Calculated properties

[GGA-PBEsol] Zn3Be2S4Se (I-4m2, No. 119): volume = 17.7 A^3/atom
[HSE] tetragonal strontium stannate (I4/mcm, No. 140): volume = 13.2 A^3/atom [experiment: SrSnO3 (Pnma): volume 13.13 Å³/atom (diffraction)]
[r²SCAN] strontium calcium silver fluoride SrCaAg2F8 (I422, No. 97): volume = 14.6 A^3/atom
[PET-OMAD-S+D3(BJ) (machine-learned potential)] TlOBr (Pmmn, No. 59): volume = 21.8 A^3/atom
[PET-OMat-S (machine-learned potential)] SrIrNi intermetallic (Imma, No. 74), uniaxial strain ε = -1.6% along [100]: volume = 18.1 A^3/atom
[GGA-PBEsol] Fe3Au5CoNi intermetallic (Pm, No. 6): volume = 14.2 A^3/atom
[PET-OMAD-S (machine-learned potential)] Ti5NbRu6 intermetallic (Immm, No. 71): volume = 14.4 A^3/atom
[PET-MAD-S 1.6 (machine-learned potential)] Rb2Hg3Sn2S8 (P-1): volume = 29.5 A^3/atom
[PET-OMat-S (machine-learned potential)] hafnium niobium oxide HfNb3O6 (R-3, No. 148): volume = 14.4 A^3/atom
[AM05] RbLiPtF6 (P-31c): volume = 17.0 A^3/atom
[GGA-PBEsol] stannite copper cadmium tin sulfide (I-42m, No. 121): volume = 20.8 A^3/atom
[SevenNet-l3i5 (machine-learned potential)] BaBe2ZnB2O6F2 (P-3, No. 147): volume = 10.5 A^3/atom
[rigid-ion Morse (force field)] beta-quartz germanium dioxide (P6_222, No. 180): volume = 17.1 A^3/atom [experiment: GeO2 (P42/mnm): volume 9.23 Å³/atom (diffraction)]
[GGA-PBEsol] Mn3Zn11 intermetallic (Immm, No. 71): volume = 13.9 A^3/atom
[GGA-PBEsol] Ca2PdAu3In2 (P3m1), at 4 GPa: volume = 20.3 A^3/atom
[HSE] MgZn3Te4 (P-43m): volume = 30.2 A^3/atom